Simulation summary

compound & space group & system & theory & remark & result & lab value \\
\hline
Zn$_4$SSe$_2$Te & I$\bar{4}$2m, no. 121 & -3% strain along [001], no Poisson relaxation & r²SCAN+rVV10+SOC & - & E$_{strain}$ 5.946 meV per atom; tension-positive uniaxial stress -2.807 GPa & - \\
t-HfO$_2$ & - & - & DFT (r2SCAN) & without LO-TO splitting & maximum zone-center phonon frequency (no LO-TO splitting) 688 cm-1 & HfO2 (P21/c): highest zone-centre phonon = 773 cm⁻¹ (Raman scattering) \\
Co$_2$Fe$_3$ & C2/m, no. 12 & - & r²SCAN+SOC & - & N(E) within ~0.2 eV of E$_F$ 0.454 states/eV per atom; max. atomic spin moment m$_s$ 2.797 μB; maximum magnitude of the site-projected orbital moment 0.070 μB & - \\
Fe$_3$RuGa$_{12}$ & Amm2, no. 38 & - & PET-OMat-S+D3(BJ) (machine-learned potential) & - & volume 16.1 A^3/atom & - \\